DFT results

compound & space group & case & experiment & theory & result \\
\hline
beta-AgBiSe2 & - & - & - & optB86b-vdW & calculated E_g (direct) 0.78 eV \\
EuAuIn4 & Cmcm & - & - & DFT-r2SCAN & largest site-resolved magnetic moment 6.87 Bohr magnetons; μ_0M 0.00 T; spin polarization ratio at the Fermi energy (absolute value) 0.0 %; energy change from FM to the most stable non-FM ordering -6 meV per magnetic atom \\
CeOsB4 & Cmmm & - & - & DFT-r2SCAN & heat of formation -0.59 eV atom⁻¹ \\
NaCoSeCl & P4/nmm & - & - & r2SCAN+rVV10 & largest site-resolved magnetic moment 1.76 Bohr magnetons; μ_0M 0.00 T; spin polarization ratio at the Fermi energy (absolute value) 0.0 %; energy change from FM to the most stable non-FM ordering -59 meV per magnetic atom \\
Ba4MgZr3O11 & Amm2 & - & - & DFT-r2SCAN & heat of formation -3.34 eV atom⁻¹ \\
BiMnTe2I & C2/m & - & - & r2SCAN+rVV10 & net spin moment 0.00 μ_B/atom \\
Li2NiTiO4 & I-4m2 & - & - & r2SCAN+U & theoretical density 4.38 g/cm³; E_hull (compound itself excluded from the hull) 41 meV/atom \\
HSi2O3Br & P1 & - & - & rev-vdW-DF2 & calculated monolayer E_g,dir − E_g 0.00 eV; monolayer ionization potential 7.35 eV; vacuum level offset ΔE_vac between the two sides of an isolated layer 0.65 eV; calculated band gap shift of the free-standing single layer relative to the bulk 0.06 eV; net magnetic moment per unit area of a freestanding monolayer 0 μB per nm² \\
TiSi2 & Pnma & - & TiSi2 (Fddd): formation enthalpy -170 kJ/mol (give or take 0.029, by high-temperature calorimetry) & DFT-PBE & heat of formation -0.48 eV atom⁻¹ \\
HfOTe & P4/nmm & - & - & DFT-PBE & heat of formation -2.08 eV atom⁻¹ \\
KAg3Se2 & C2/m & - & - & r2SCAN+rVV10 & theoretical density 6.21 g/cm³; E_hull (compound itself excluded from the hull) 12 meV/atom; cohesive energy of the solid 3.12 eV atom⁻¹ \\
ZrN & P63/mmc & spin-restricted & ZrN (cubic rocksalt, Fm-3m): shear modulus 157 GPa; ZrN (fcc, Fm-3m): Young's modulus 510 GPa & DFT-r2SCAN & modulus of rigidity 138 GPa; Young's modulus E 351 GPa \\
La2NbReN6 & R3 & - & - & r2SCAN+rVV10 & volume 13.0 Å^3/atom \\
CsBaAu3 & Pm-3m & - & - & r2SCAN+rVV10 & theoretical density 6.38 g/cm³; E_hull (compound itself excluded from the hull) 492 meV/atom; cohesive energy of the solid 2.99 eV atom⁻¹ \\
CsCaZrF7 & Cmcm & - & - & DFT-r2SCAN & occupied Cs p-band center -4.13 eV \\
AuUS & P4/nmm & - & - & DFT-PBE & heat of formation -0.87 eV atom⁻¹ \\
MgAgAs-type ScAuSn & - & - & - & DFT-HSE06 & calculated E_g (direct) 1.72 eV \\
Sc4N2S3 & C2/m & compare: mixture & - & RPBE & E_g (RPBE) 1.55 eV \\
Li3CuO2 & P42/mnm & - & - & DFT-r2SCAN & heat of formation -1.50 eV atom⁻¹ \\
MnZrF6 & P63/mmc & - & - & r2SCAN+U & calculated E_g (direct) 4.46 eV \\
AgVSe2 & Cm & - & - & r2SCAN+rVV10 & largest site-resolved magnetic moment 1.91 Bohr magnetons; μ_0M 0.28 T; spin polarization ratio at the Fermi energy (absolute value) 94 %; energy change from FM to the most stable non-FM ordering 10 meV per magnetic atom \\
KBaMg3As3 & Pmmn & - & - & r2SCAN+rVV10 & heat of formation -0.99 eV atom⁻¹ \\
Na2Fe3O6 & C2/m & - & - & r2SCAN+U+rVV10 & largest site-resolved magnetic moment 3.95 Bohr magnetons; μ_0M 0.37 T; energy change from FM to the most stable non-FM ordering -6 meV per magnetic atom \\
Cs2Zn3S4 & C222 & - & - & r2SCAN+rVV10 & volume 24.9 Å^3/atom \\
K5Ag2Se2Cl3 & P-3m1 & - & - & rev-vdW-DF2 & volume 29.1 Å^3/atom \\
Sr2Ag9Ga8 & R-3m & - & - & DFT-r2SCAN & net spin moment 0.00 μ_B/atom \\
Mg2In4GaSn & P4/mmm & - & - & DFT-PBE & modulus of rigidity 8 GPa; Young's modulus E 21 GPa \\
LiScGe2O6 & C2/c & - & - & DFT-r2SCAN & net spin moment 0.00 μ_B/atom \\
AlV2S4 & I41md & - & - & DFT-r2SCAN & maximum altermagnetic splitting ΔE_max 0.19 eV; average altermagnetic (AM) splitting of opposite-spin bands 0.027 eV; stabilization energy of the best altermagnetic state over the best non-altermagnetic state 7.1 meV per magnetic atom \\
LiCdF3 & Pnma & - & - & DFT-r2SCAN & net spin moment 0.00 μ_B/atom \\
SrGdCrO4 & C2/m & - & - & DFT-r2SCAN & largest site-resolved magnetic moment 6.86 Bohr magnetons; μ_0M 0.91 T; energy change from FM to the most stable non-FM ordering -51 meV per magnetic atom \\
Hf2CoCu & Fm-3m & - & - & DFT-PBE & heat of formation -0.24 eV atom⁻¹ \\